Computed values

At the PET-MAD-S 1.6 (machine-learned potential) level, a neutral Si-site vacancy (next to 2 Co, 4 Ni and 3 Pt) in monoclinic Ni₃Pt₄CoSi₄ in Pm (24-atom supercell, elemental reference states) shows a defect formation enthalpy ΔHf of 2.42 eV. At the r2SCAN level, a neutral Ag-site vacancy (site 1 of 2) in rhombohedral BiTlAg₂Cl₆ in R3 (cell size N_atoms = 30) shows a mean radial displacement of the defect's first coordination shell (positive outward) of 0.138 Å and a largest displacement of a host atom of 1.461 Å. According to WC, a Li-for-In substitution in TiAl3-type InPd₃ in I4/mmm (on 1 of 8 sublattice sites) (remark: doubtful: it includes the strain energy of another functional's geometry) has a substitution energy of 1.20 eV. According to PBEsol, the tetragonal Hg₂SiS₄ (101) surface in I4̄2m (15.1 Å slab) has a surface energy of 0.17 J/m2. According to HSE06, Cs2PbF2Cl2 in I4/mmm has a mean atomic volume of 30.7 Å3/atom. At the PBEsol level, orthorhombic Ni₅Pt₂Mn in Pmmm shows an electronic DOS in a window of about ±0.4 eV centered on the Fermi energy of 1.439 states/eV per atom, a near-EF spin polarization of -18.47 % and a maximum local spin moment of 3.183 μB. According to HSE06, the (110) surface of In3Se2S2 in C2/m (14.8 Å film) (remark: doubtful: it includes the strain energy of another functional's geometry) has a surface energy of 0.21 J/m2. According to SCAN0, cubic MgTeO₄ in F4̄3m has a calculated VBM–CBM gap of 5.85 eV. According to OFR2, an As-for-P substitution (site 2 of 2) in monoclinic Sc₈P₃S₄ in C2/m (on 1 of 6 sublattice sites) has an electronic DOS in a window of about ±0.4 eV centered on the Fermi energy of 0.422 states/eV per atom. According to optB88-vdW, monoclinic Hg₄ZnSe₂Te₃ in Cm (remark: doubtful: it includes the strain energy of another functional's geometry) has a mixing energy relative to Zn₅Se₂Te₃ and Hg₅Se₂Te₃ in the Imm2 structure of -2.104 meV atom⁻¹. As measured, undoped MgGeO3 (Pbca) has an optical gap of 5.68 eV (polycrystal, 295 K, diffuse reflectance). At the HSE06 level, a C-for-O substitution (4-fold site) in CaIrO3-type MgGeO₃ (on 1 of 30 sublattice sites) shows a calculated width of the largest electronic gap close to EF of 2.399 eV, a calculated ε(lowest unoccupied) − ε(highest occupied) of 2.399 eV and a total magnetic moment per cell of 2 μB. At the r2SCAN level, a neutral Al-on-Rh antisite in MgIrRhAl in F-43m (32-atom cell, from the pure elements) (remark: doubtful) shows a defect formation enthalpy ΔHf of 0.86 eV. According to HSE06, monoclinic Ni₃Pd₂Pt₂Fe in P2/m has a magnetization M of 0.96 Bohr magnetons per atom. At the WC level, BaPbO2 in Pmc21 shows a calculated VBM–CBM gap of 1.64 eV. According to r2SCAN, a Cr-for-Fe substitution in hexagonal FeNaH₃ in P6₃/mmc (on 1 of 6 sublattice sites) has an electronic DOS in a window of about ±0.4 eV centered on the Fermi energy of 0.289 states/eV per atom, a near-EF spin polarization of -46.72 %, a total magnetic moment per cell of 10.23 μB and a maximum local spin moment of 2.889 μB. At the PET-OMat-S (machine-learned potential) level, triclinic Ni₂Ba₆SiO₇ in P1 (middle pair) shows a pair association energy (negative favors association) of -2.931 eV.